Calculated properties

| Formula | Symmetry | Theory | Debye temperature (elastic) [K] | expt. |
|---|---|---|---|---|
| V3PtB4 | Pmmm, No. 47 | GGA-PBEsol | 671.2 | - |
| GeHfO4 | Cmmm, No. 65 | vdW-DF | 548.8 | - |
| LaPt2Si | R-3m, No. 166 | GGA-PBEsol | 215.0 | LaPt2Si (Cmcm): Debye temperature 225 K (polycrystal, calorimetric, low-temperature specific heat) |
| LaPd5Sn2 | I4/mmm | PET-OMAD-S (machine-learned potential) | 193.0 | - |